Calculated properties

formula & space group & system & theory & remark & result & observed \\
\hline
monoclinic ZrO2(001) & - & thickness t = 10.4 Å & revPBE & - & ionization potential 6.87 eV & - \\
SnGeSSe & Pm & sheet, 2 layers & GLLB-SC & - & theoretical band gap 1.43 eV & - \\
umangite (Cu3Se2) & - & (100) surface plane, thickness t = 12.8 Å & r2SCAN & - & mean density of states in a window of roughly ±0.2 eV centred on EF 0.724 states/eV per atom & - \\
tetragonal Ge(001) & P4_32_12 & 5.4 Å thick hydrogen-passivated film & HSE06 & - & conduction band minimum below the vacuum level 3.13 eV & - \\
wolframite InTaO4 & P2/c & neutral missing oxygen atom (next to 1 Ta), 24-atom supercell, elemental reference states & PBE & - & defect formation enthalpy ΔHf 4.60 eV & - \\
BaSnF4 & P4/nmm & neutral Sn vacancy, 24-atom cell, from the pure elements & r²SCAN+D3(BJ) & - & defect formation enthalpy ΔHf 2.19 eV & - \\
δ′-Ti2N(110) & - & thickness t = 7.3 Å & PBE & doubtful: it includes the strain energy of another functional's geometry & surface energy 2.74 J/m² & - \\
NaCrSe2 & R-3m & (11-20) surface, 7.4 Å film & PBEsol0 & - & theoretical band gap 1.68 eV & - \\
half-Heusler TaRuSb & - & iridium-on-ruthenium substitution, 1/8 substitution & PBEsol & - & unit-cell edge length a 6.130 Å; average nearest-neighbor distance at the 8-coordinate dopant site 2.677 Å; per-atom volume change ΔV/V0 0.335 % & - \\
Rh(111) & - & thickness t = 10.9 Å & vdW-DF-C09 & - & work function 5.22 eV & work function 5.4 eV (fcc, (111) face) \\
monoclinic ordered MgSe0.75Te0.25(010) & Cm & thickness t = 6.4 Å & LDA & - & conduction band minimum below the vacuum level 3.45 eV & - \\
Ru3Al & Fm-3m & - & LDA & - & unit-cell edge length a 5.974 Å & - \\
rhombohedral PbSnSeTe(11-20) & R3m & thickness t = 6.6 Å & SCAN & - & theoretical band gap 0.44 eV & - \\
rhombohedral TiNiSi4(11-20) & R-3m & thickness t = 5.5 Å & PBE & - & mean density of states in a window of roughly ±0.2 eV centred on EF 0.579 states/eV per atom & - \\
CdTe & - & (110) surface slab, roughly 9 Å in thickness, outermost Te sites occupied by S & r2SCAN & - & ionization potential 5.73 eV & - \\
TaMoSe4 & - & neutral Ta vacancy in a sheet, 36-atom cell & PBE & - & mean density of states in a window of roughly ±0.4 eV centred on EF 0.400 states/eV per atom & - \\
Ge7Si5 & R3 & Al substituting for Si (site 1 of 5), 1 in 10 & r2SCAN & - & ΔE_sub 0.45 eV & - \\
trigonal TaWS3Se & P3m1 & - & revTPSS & - & mean density of states in a window of roughly ±0.4 eV centred on EF 0.353 states/eV per atom & - \\
rhombohedral ordered KCl0.5Br0.5(11-20) & R-3m & thickness t = 4.6 Å & PBE & - & ionization potential 5.86 eV & - \\
orthorhombic TaV(100) & Cmmm & thickness t = 6.4 Å & PBEsol & doubtful: it includes the strain energy of another functional's geometry & surface energy 2.86 J/m² & - \\
HfWVC3 & P3m1 & (11-20) surface, 7.8 Å film & PBEsol & - & work function 4.03 eV & - \\
rhombohedral CdSnS2 & R3m & 2D form, 1 layer thick & revTPSS & doubtful & conduction band minimum below the vacuum level 5.27 eV & - \\
tetragonal ordered Ba0.5Sr0.5O(110) & P4/mmm & thickness t = 10.7 Å & rigid-ion Morse (force field) & - & surface energy 0.53 J/m² & - \\
monoclinic ordered CdS0.4Se0.2Te0.4 & Cm & neutral interstitial lithium, 30-site supercell & AM05 & doubtful & total magnetization of the cell 0.341 μ_B; largest on-site spin moment 0.018 μ_B & - \\